Computed values

compound; symmetry; system; method; result; experimental value
Mg2CdHgTe4; I-4; -3% biaxial strain in the (001) plane; WC; calculated smallest direct gap 1.169 eV; -
Be₇MgS₅Se₃; P3m1; -; HSE06; "calculated smallest direct gap 4.473 eV; hole mass (harmonic mean over directions) 0.552 m_e; median energy of the optical transitions 8.124 eV"; -
Cl (chlorine); Cmce; +2.25% uniaxial strain along [100]; DSH; calculated smallest direct gap 6.530 eV; -
beta-indium monoselenide; -; -2% uniaxial strain along [0001]; HSE06+D3; calculated smallest direct gap 1.119 eV; unstrained InSe (P63/mmc): band gap = 1.28 eV
KSbCl4; C2/m; -; LDA; calculated smallest direct gap 1.972 eV; -
Ba2In2O5; Ima2; -2% uniaxial strain along [010]; HSE06; calculated smallest direct gap 2.156 eV; Ba2In2O5 (Ima2): optical gap = 2.94 eV (at an unstated temperature, by diffuse reflectance spectroscopy, on a polycrystal)
GaInS₃; R3m; -; optB88-vdW; calculated smallest direct gap 0.668 eV; GaInS3 (P61): band gap = 2.73 eV (imaging spectroscopic ellipsometry)
Bi₃InS₆; R3m; at 0.5 GPa; HSE06+D3; calculated smallest direct gap 1.510 eV; -